ZnVO3 [Cmcm, No. 63] by r²SCAN+U -> cell volume per atom 13.9 Å3/atom
Ba2CaCuCr2F14 [C2/c, No. 15] by r²SCAN+U -> cell volume per atom 13.5 Å3/atom [expt.: volume = 13.40 Å³/atom (diffraction)]
HfP2S6 [Fdd2] by r²SCAN+rVV10 -> cell volume per atom 26.1 Å3/atom
Cu2VO5 [Pnnm] by r²SCAN -> cell volume per atom 13.0 Å3/atom